Al4Se3S (P3m1), Ge substituting for Al (site 4 of 4), 1 in 16 by DFT (LDA) (remark: doubtful: it includes the strain energy of another functional's geometry) -> energy of substitution 1.65 eV
Cu2Zn (100) surface (I4/mmm, No. 139), 5.3 Å thin film by DFT-PBE (remark: doubtful: it includes the strain energy of another functional's geometry) -> E_surf 1.21 J/m2
PtNi2 (Immm, No. 71) by MEAM (force field) -> volume per atom 12.3 Å³/atom
SnGeO4, (010) film, thickness ≈ 7 Å, indices referred to the ordered cell by DFT-PBEsol -> ionisation energy 7.46 eV
RuCoAl (001) surface (Cmcm, No. 63), 6.4 Å thin film by DFT-PBEsol -> E_surf 2.08 J/m2
NiCuAl (100) surface (I4mm, No. 107), 5.8 Å thin film by DFT-PBEsol -> mean nearest-neighbor separation 2.410 Å, film thickness t from the outermost nuclear positions 4.287 Å, shortest interatomic distance 2.387 Å
MgCdZn2O4 (P3m1, No. 156) by MACE-MPA-0 (machine-learned potential) -> bulk modulus B 106 GPa
In2Ga3As5 (11-20) surface (R3m, No. 160), 4.1 Å thin film by PET-MAD-S 1.6 (machine-learned potential) -> E_surf 0.49 J/m2
RbMoRuAs2 (100) surface (I-4m2, No. 119), 3.9 Å thin film by DFT-PBE -> work function 4.07 eV
CdI2-type tin diselenide, sheet, 2-layer slab by r²SCAN+rVV10 -> calculated lowest direct band-gap energy E_dir 1.201 eV; vs experiment: bulk SnSe2 (CdI2 type, P-3m1): smallest direct gap 1.97 eV (single crystal, 77 K, allowed direct transitions, optical absorption edge)
InBPSb (11-20) surface (P3m1, No. 156), 7.8 Å thin film by DFT-PBEsol -> mean nearest-neighbor separation 2.147 Å, film thickness t from the outermost nuclear positions 6.394 Å, shortest interatomic distance 1.859 Å
Mn2AlB2 MAB phase (Cmmm), (100) surface, 5.8 Å film by DFT-PBE -> net magnetization 0.75 μ_B/atom
NbWSi4 (100) surface (C2/m, No. 12), 16.0 Å thin film by DFT-PBEsol -> work function 4.32 eV
GeTiO3, Li dopant on a Ge site (Li_Ge) in a sheet, 1-in-6 replacement by SCAN (remark: doubtful: it includes the strain energy of another functional's geometry) -> energy of substitution -1.09 eV
AlCo (P4/mmm, No. 123) by EAM (force field) -> polycrystalline shear modulus in the Voigt-Reuss-Hill approximation 106.6 GPa, polycrystalline Young's modulus (Hill) 260.8 GPa, ν_H 0.223, longitudinal sound velocity v_l (polycrystalline) 6.772 km/s, transverse wave speed c_T in a polycrystalline solid 4.043 km/s, Debye temperature derived from elastic moduli 600.2 K; vs experiment: AlCo (Pm-3m): Debye temperature 630 K (calorimetric, adiabatic low-temperature calorimetry); AlCo (Pm-3m): Young's modulus 300 GPa
Sc2InN3 (P-3m1, No. 164) by DFT-PBE -> formation enthalpy -1.12 eV per atom